Computed values

| Compound | Space group | Case | experiment | Theory | Remark | Result |
|---|---|---|---|---|---|---|
| ZrCo5Al2 | R-3m, no. 166 | same cell size and shape as VCo5Al2 | - | r2SCAN | doubtful | magnetization M 0.77 μB/atom |
| CuPS3 | P42/mnm, no. 136 | under 3 GPa pressure | - | PBEsol | - | average volume per atom 18.5 Å³/atom |
| Sn2H2Cl4 | P21/c, no. 14 | - | - | r2SCAN+rVV10 | - | heat of formation -0.68 eV per atom |
| MnPtSe4 | C2/m | - | - | r2SCAN+rVV10 | - | average volume per atom 21.2 Å³/atom |
| Ir2Co3 | I4/mmm, no. 139 | - | - | PET-OMat-S (machine-learned potential) | without LO-TO splitting | top zone-centre optical mode 240 cm^-1 |
| Nb8Ni3Pd | C2/m, no. 12 | - | - | MACE-MPA-0 (machine-learned potential) | without LO-TO splitting | top zone-centre optical mode 213 cm^-1 |
| ZnIn2Se4 | R3m, no. 160 | - | ZnIn2Se4 (I-4): volume = 26.60 Å³/atom (diffraction) | rev-vdW-DF2 | - | average volume per atom 26.7 Å³/atom |
| K2LiP | Cmcm, no. 63 | - | - | r2SCAN | - | average volume per atom 28.4 Å³/atom |
| W2AuAl | I4/mmm, no. 139 | - | - | LDA | - | DOS near EF (about ±0.2 eV) 0.638 states/eV per atom; mean magnitude of the group velocity on the Fermi surface 4.365 10⁵ m/s |
| FeNb2S6 | Cc, no. 9 | - | - | HISS | doubtful | calculated electronic band gap 0.39 eV |
| CoNiV2Sb4 | P312, no. 149 | - | - | GAM | doubtful: it includes the strain energy of another functional's geometry | energy relative to the P-3m1 ordering -1.640 meV/atom |
| CaInSbSe | R3m, no. 160 | - | - | rMS-RPBEl | - | heat of formation -0.85 eV per atom |
| HfZrI4Cl2 | C2 | +1% biaxial strain in the (001) plane | - | HSE06+D3(BJ) | - | calculated smallest direct gap 0.741 eV |
| W3ZrS6Te2 | Imm2 | - | - | rVV10 | - | average volume per atom 21.7 Å³/atom |
| Cu3ZnTe4 | P-43m, no. 215 | - | - | SevenNet-l3i5 (machine-learned potential) | - | average volume per atom 24.3 Å³/atom |
| Sr3RuFe2O9 | P-3m1 | +1% biaxial strain in the (11-20) plane | - | HSE06 | - | magnetization M 0.80 μB/atom |
| BaSeI | Immm, no. 71 | - | - | HSE06 | - | calculated smallest direct gap 3.191 eV |
| Ba2Lu2S5 | Ima2, no. 46 | - | - | r2SCAN | - | mass density 4.917 g cm⁻³; average nearest-neighbor distance 2.692 Å; cell length a 19.65 Å; unit cell dimension b 7.548 Å; c-axis lattice parameter 7.148 Å; average distance from the S site to its 2 nearest neighbors 2.613 Å |
| CrSn | P212121, no. 19 | - | - | MACE-MPA-0 (machine-learned potential) | doubtful | average volume per atom 18.5 Å³/atom |
| CdSe | P42/mnm, no. 136 | (100) biaxial strain, ε = +4.5% | unstrained CdSe (hexagonal, P63mc): band gap = 1.8 eV | HSE06 | - | calculated electronic band gap 1.38 eV |
| Ti2FeCoSb2 | R3m, no. 160 | - | - | SevenNet-0 (machine-learned potential) | - | B0 118 GPa |
| C8H6N2O2Te4 | P-1, no. 2 | - | - | r2SCAN+D3(BJ) | - | average volume per atom 14.5 Å³/atom |
| CeIrAl4Ga2 | P4/mmm, no. 123 | under 3 GPa pressure | - | PBEsol+SOC | - | DOS near EF (about ±0.2 eV) 1.172 states/eV per atom |
| AuNCO | Pm | on the lattice of AgNCO | - | r2SCAN50 | - | calculated electronic band gap 3.61 eV |
| Al2W2O7 | C2/m | on the lattice of Al2Hf2O7 | - | r2SCAN | doubtful | average distance from the W site to its 7 nearest neighbors 2.213 Å |
| SrPbSn2O6 | I-42m | - | - | MN15-L | - | mh* (harmonic average over directions) 1.319 m_e; median photon energy of the optical transitions 8.335 eV |
| SnNS3 | R-3, no. 148 | - | - | r2SCAN+rVV10 | - | heat of formation 0.20 eV per atom |
| TaNbPt | Fmmm, no. 69 | - | - | rev-vdW-DF2 | - | DOS near EF (about ±0.2 eV) 0.872 states/eV per atom |
| L12 TiCo3 | Pm-3m | +3% biaxial strain in the (110) plane | unstrained TiCo3 (Pm-3m): volume = 11.38 Å³/atom (diffraction) | r2SCAN | doubtful | average volume per atom 12.0 Å³/atom |
| Au2PdIn | I4/mmm | - | - | r2SCAN | - | average volume per atom 17.5 Å³/atom |
| CsCl-type CaHg | Pm-3m, no. 221 | - | band gap = 0 eV (B2 (CsCl type), a metal, no gap) | rSCAN | - | calculated electronic band gap 0.00 eV |
| B2 TiAu | - | - | - | LDA (VWN) | doubtful | magnetization M 0.13 μB/atom |